Crystal, Symmetry, System, lab value, Theory, Volume [Å³ per atom]
Co2Al5, P6_3/mmc, +1.6% biaxial strain in the (0001) plane, unstrained Co2Al5 (P63/mmc): volume 13.67 Å³/atom (diffraction), PET-MAD-S 1.6 (machine-learned potential), 13.8
Cu4AlSi, P-6m2, -, -, GGA-PBEsol, 12.2
HfZr3O8, Cm, -, -, GGA-PBEsol, 14.6
O3-NaCoO2, R-3m, -, -, GGA-PBE, 9.8